Simulation summary

## TiW2O8 (P-3m1)
HSE06+D3 results
softest optical mode frequency at q = 0 (negative if unstable): 44.08 1/cm

## TiRuPtCu (Pmmm)
r2SCAN+rVV10 results
formation energy per atom: -0.52 eV per atom

## V6Mo3TiCr2 (Immm)
PET-OMat-S (machine-learned potential) results
VRH shear modulus G: 31.74 GPa
E_Hill: 90.31 GPa
highest zone-center phonon frequency of the computed cell: 304.8 1/cm
mixing energy relative to V2MoCr and V2MoTi in the Fm-3m structure: 4.386 meV per atom
ν (Hill average): 0.423
speed of sound (longitudinal, polycrystalline): 5.651 km s⁻¹

## beta-Sn (I41/amd), (100)-plane biaxial strain: +2.4%, cell clamped out of plane
r²SCAN results
N(E) within ~0.2 eV of EF: 0.464 states/eV per atom
average band velocity magnitude at EF: 12.78 10⁵ m/s
ħω_p (directional average): 8.793 eV
bulk resistivity × MFP, directional mean: 8.852 10⁻¹⁶ Ω m²
strain-induced change in total energy: 10.50 meV per atom
⟨σ∥⟩ (tension positive): 2.436 GPa

## ZrNbCB (P4/mmm)
SCAN+rVV10 results
volume: 12.5 Å^3/atom

## CsRbHOI (Cm)
SCAN0 results
remark: doubtful: the cells may differ in a second way, such as a distortion that only some of them made, so their differences needn't come from the stated change
calculated minimum direct band gap: 5.692 eV

## CaRhNiPb2 (I-4m2)
HSE results
calculated bandgap energy: 0.00 eV

## MgCdZr2Zn2 (Imma)
GGA-PBEsol results
N(E) within ~0.4 eV of EF: 0.533 states/eV per atom
VRH shear modulus G: 39.77 GPa
E_Hill: 102.3 GPa
highest zone-center phonon frequency of the computed cell: 245.4 1/cm
mixing energy relative to MgZrZn and CdZrZn in the P4/nmm structure: -25.73 meV per atom
ν (Hill average): 0.286

## La2TaNbSe8 (C2)
HSE results
volume: 26.7 Å^3/atom

## EuAgSeF (P4/nmm), under uniaxial strain of +1% in the [110] direction
GGA-PBEsol results
softest optical mode frequency at q = 0 (negative if unstable): 48.15 1/cm

## IrAl2 (Immm)
HSE results
volume: 13.9 Å^3/atom

## rock-salt TiN (Fm-3m), +1% biaxial strain in the (001) plane
PBEsol+DMFT results
largest long-lived d-shell local moment in the paramagnetic state: 0.081 μ_B
maximum instantaneous local moment of a d shell: 1.426 μ_B
QP mass enhancement: 1.187

## Mg2V2O7 (C2/m)
MACE-MPA-0 (machine-learned potential) results
volume: 12.7 Å^3/atom
experiment: Mg2V2O7 (P-1): volume = 12.13 Å³/atom (diffraction)

## CdAsP (I212121)
r²SCAN results
formation energy per atom: -0.14 eV per atom

## TaTiVN3 (P3)
GGA-PBEsol results
N(E) within ~0.4 eV of EF: 0.300 states/eV per atom
VRH shear modulus G: 167.5 GPa
E_Hill: 420.7 GPa
c11: 509.2 GPa
c12: 216.6 GPa
c13: 123.5 GPa

## Ti3AlC (Pm-3m)
r²SCAN results
formation energy per atom: -0.70 eV per atom

## α-CdSO4 (Pmn21), 2 GPa
r2SCAN+rVV10 results
calculated bandgap energy: 4.03 eV

## Hf2ZnCd (P4/mmm)
SCAN results
remark: doubtful: the average over energy may be far from the value at the Fermi level itself, and can even change the other way
N(E) within ~0.2 eV of EF: 0.766 states/eV per atom

## SrZn2GaSi (I4mm)
HSE results
remark: without LO-TO splitting
highest Γ-point phonon frequency: 313 1/cm

## PtAuAl2 (Fm-3m)
TM results
N(E) within ~0.2 eV of EF: 0.236 states/eV per atom
average band velocity magnitude at EF: 11.53 10⁵ m/s

## MgZn6In (P-6m2), in the MgCu6In lattice
HSE results
calculated bandgap energy: 0.00 eV

## ZrCl4 (I-42m), at 4 GPa
r2SCAN+D3(BJ) results
volume: 25.0 Å^3/atom
experiment: ZrCl4 (P2/c) at ambient pressure: volume = 27.82 Å³/atom (diffraction)

## HfAuSn (F-43m)
GGA-PBEsol results
Debye temperature (elastic): 166.4 K

## RbAgTe (P63/mmc), on the lattice of CsAgTe
HSE results
average nearest-neighbour interatomic distance: 3.192 Å
avg. NN distance at the Rb site (12 neighbors): 3.972 Å

## Eu2SeTe (Pmmn)
GGA-PBEsol results
remark: without LO-TO splitting
highest Γ-point phonon frequency: 150 1/cm

## SrSnN2O8 (C2/m)
GGA-PBEsol results
formation energy per atom: -0.94 eV per atom

## wurtzite GaN (P63mc), +2% biaxial strain in the (10-10) plane, other dimensions held
PET-OMat-S (machine-learned potential) results
strain-induced change in total energy: 11.90 meV per atom
⟨σ∥⟩ (tension positive): 7.676 GPa

## Ca2MgAsSb (Cmc21), 2 GPa
HSE results
calculated minimum direct band gap: 1.772 eV

## RbTlSiSe3 (P1)
r²SCAN results
ε∞ (isotropic average): 5.046
long-wavelength index of refraction (isotropic average): 2.246

## Cd3Zn2Te5 (Imm2)
r²SCAN results
softest optical mode frequency at q = 0 (negative if unstable): 31.81 1/cm
direction-averaged lattice contribution to the thermal conductivity at 300 K: 4.279 W/mK
mean phonon thermal conductivity κph at 300 K, excluding phonon-isotope scattering: 4.342 W/mK

## KTlIn2Cl4 (P2/m)
GGA-PBEsol results
ε∞ (isotropic average): 4.412
long-wavelength index of refraction (isotropic average): 2.101

## NaSrTlCl6 (P312)
LDA results
remark: doubtful: it includes the strain energy of another functional's geometry
formation energy per atom: -1.68 eV per atom